First-principles data

Calculations on Y$_{2}$ZnIn (space group Fm$\bar{3}$m, cubic) ((110) in-plane biaxial strain of +1.5%, no out-of-plane cell relaxation) with r2SCAN yield an electronic DOS in a window of about ±0.2 eV centered on the Fermi energy of 0.649 states/eV per atom, a Fermi velocity averaged over the Fermi surface of 3.819 10⁵ m/s, a ΔE vs. the undeformed cell of 5.308 meV/atom and a direction-averaged in-plane stress σ$_{ip}$ (positive for tension) of 2.214 GPa. Calculations on Ni$_{5}$Pd$_{3}$Ag$_{2}$ (space group C2, monoclinic) with SevenNet-l3i5 (machine-learned potential) yield a Voigt–Reuss–Hill shear modulus of 55.33 GPa, a Young's modulus E in the Hill approximation of 149.0 GPa, a maximum zone-centre vibrational frequency of the computational cell of 249.7 cm⁻¹, an alloy formation enthalpy from the Immm parent compounds Pd$_{4}$Ag and Ni$_{4}$Ag of 44.71 meV/atom, an isotropic Poisson ratio (VRH) of 0.347 and a polycrystalline longitudinal elastic wave velocity v$_{l}$ of 4.840 km/s. Calculations on Ti$_{2}$TaS$_{5}$Se (space group P3m1, trigonal) (at p = 1.5 GPa) with r2SCAN+D3(BJ) (remark: without LO-TO splitting) yield an ω$_{max}$(Γ) of 413 cm⁻¹. Calculations on RbLiMgCl$_{4}$ (space group I4mm, tetragonal) with rSCAN yield a cell volume per atom of 27.1 Å3/atom. Calculations on Ti$_{4}$Nb$_{7}$Mo (space group I4/mmm, tetragonal) with BEEF-vdW yield an electronic DOS in a window of about ±0.4 eV centered on the Fermi energy of 1.621 states/eV per atom. With GAM, we obtain for PbCd$_{4}$Se$_{5}$ (space group Imm2, orthorhombic) a formation energy of -0.49 eV/atom. With PBEsol, we obtain for Cu3Sn (space group Pm-3m) an electronic DOS in a window of about ±0.4 eV centered on the Fermi energy of 0.288 states/eV per atom and a maximum zone-centre vibrational frequency of the computational cell of 223.7 cm⁻¹. Calculations on Sr$_{2}$RuGa (space group R3m, rhombohedral) ((0001)-plane biaxial strain: -1.5%) with MS-PBEl yield a cell volume per atom of 32.6 Å3/atom. With r2SCAN, we obtain for Sc$_{2}$InGa$_{2}$N$_{5}$ (space group C2/m, monoclinic) a crystallographic density D$_{x}$ of 6.318 g/cm3, a mean nearest-neighbour distance of 2.155 angstrom, an a-axis lattice constant of 10.29 angstrom, a b-axis length of 3.151 angstrom, a c-axis length of 7.690 angstrom and a β angle of the conventional unit cell of 119.2 degrees. With PET-OMAD-S (machine-learned potential), we obtain for AlB$_{2}$As$_{2}$Sb (space group Imm2, orthorhombic) a bulk modulus B of 94 GPa. Calculations on Sr$_{2}$Cu$_{2}$SiGe (space group P$\bar{6}$m2, hexagonal) with PBEsol+SOC yield a computed band gap of 0.00 eV. Calculations on InGeAlTe$_{3}$ (space group P3m1, trigonal) with LDA yield a cell volume per atom of 26.4 Å3/atom. Calculations on Mn$_{3}$FeRh$_{2}$ (space group P4/mmm, tetragonal) with r2SCAN+SOC yield an electronic DOS in a window of about ±0.2 eV centered on the Fermi energy of 1.016 states/eV per atom, a maximum local spin moment of 3.748 μB and a magnitude of the largest atomic orbital magnetic moment of 0.047 μB. Calculations on FeNiZn$_{2}$ (space group P4/mmm, tetragonal) with HSE06 yield a computed band gap of 0.00 eV. Calculations on CaCdO$_{2}$ (space group R$\bar{3}$m, rhombohedral) with PBE0 yield a computed band gap of 3.99 eV. Experiment gives Cd0.5Ca0.5O (alloy, Fm-3m) an optical gap of 2.83 eV. With SCAN, we obtain for Ba$_{2}$Ca$_{2}$P$_{2}$O (space group I4/mmm, tetragonal) a cell volume per atom of 25.7 Å3/atom. With optB86b-vdW, we obtain for SrTa$_{2}$S$_{4}$O$_{2}$ (space group C2, monoclinic) a cell volume per atom of 20.2 Å3/atom. Calculations on CaCu$_{2}$Zn$_{2}$B (space group P4/mmm, tetragonal) with vdW-DF-cx yield an electronic DOS in a window of about ±0.2 eV centered on the Fermi energy of 0.251 states/eV per atom. With PET-OMAD-S (machine-learned potential), we obtain for NbGa (space group Cmcm, orthorhombic) a cell volume per atom of 16.2 Å3/atom. Calculations on HfCo3 (space group Pm-3m) with PET-OMat-S (machine-learned potential) yield a bulk modulus B of 166 GPa. With PET-OMat-S (machine-learned potential), we obtain for Ta$_{5}$Ru (space group C2/m, monoclinic) (uniaxial strain ∥ [010]: +1.5%) a minimum optical phonon frequency ω$_{min}$ at the Γ point (imaginary modes negative) of 111.5 cm⁻¹. With r2SCAN+D3(BJ), we obtain for MgHg$_{4}$S$_{4}$Se (space group R3m, rhombohedral) ((0001)-plane biaxial strain: -0.8%) a computed band gap of 0.23 eV. Calculations on HfZrIn (space group P6$_{3}$/mmc, hexagonal) with PET-OMAD-S (machine-learned potential) yield a cell volume per atom of 21.3 Å3/atom. With HSE06, we obtain for LaNb$_{2}$Ru$_{3}$ (space group P4/mmm, tetragonal) ((100)-plane biaxial strain: +2.4%) a cell volume per atom of 18.4 Å3/atom.